First-principles data

* copper oxysulfate (No. 70): r2SCAN meta-GGA volume 11.1 Å³ per atom [experiment: Cu2O(SO4) (C2/m): volume 11.94 Å³/atom (diffraction)]
* Ta2O3I4 (No. 146): r2SCAN meta-GGA volume 33.3 Å³ per atom
* FeMn3Nb2 (No. 194): r2SCAN meta-GGA volume 13.9 Å³ per atom
* BiF3 (P63/m): r2SCAN meta-GGA volume 15.1 Å³ per atom [experiment: BiF3 (Fm-3m): volume 12.10 Å³/atom (295 K, diffraction)]
* Sc2PtSn (Fm-3m): r2SCAN meta-GGA volume 20.1 Å³ per atom
* Mn2OICl (No. 107): r2SCAN meta-GGA volume 22.8 Å³ per atom
* PtBaGe2As (No. 107): r2SCAN meta-GGA volume 21.9 Å³ per atom
* AlZr3N (No. 63): r2SCAN+rVV10 volume 17.4 Å³ per atom
* PtFeKF6 (No. 216): r2SCAN+U volume 15.6 Å³ per atom
* barium sulfite (No. 11): DFT (PBE) volume 17.0 Å³ per atom
* AlSb2S2Br5 (No. 2): r2SCAN+D4 volume 33.4 Å³ per atom
* Pt2Th (No. 62): DFT (PBE) volume 21.4 Å³ per atom
* ZrAg2Te3 (No. 12): r2SCAN+rVV10 volume 27.8 Å³ per atom
* Ce2Si3 (No. 63): DFT (PBE) volume 21.2 Å³ per atom
* Be8Ni2LiB (No. 160): r2SCAN meta-GGA volume 8.1 Å³ per atom
* Ni3O5B (No. 10): r2SCAN meta-GGA volume 9.0 Å³ per atom
* K2MoO2S2 (C2/m): DFT (PBE) volume 25.0 Å³ per atom
* NbCoBa2O6 (No. 139): r2SCAN+U volume 13.3 Å³ per atom
* Al2BAs3 (Cmc21): HSEsol volume 19.1 Å³ per atom
* BaTa2O11As2 (No. 166): r2SCAN meta-GGA volume 15.6 Å³ per atom
* Pt5ThGe (No. 148), NSP calculation: r2SCAN meta-GGA volume 17.8 Å³ per atom
* Sr2MgH2O2 (I4/mmm): r2SCAN meta-GGA volume 13.1 Å³ per atom
* cubic cobalt(II) oxide (No. 225): HSE06+D3 volume 9.6 Å³ per atom [experiment: volume 9.71 Å³/atom (diffraction)]
* IrCoMnGe (No. 129): r2SCAN meta-GGA volume 12.8 Å³ per atom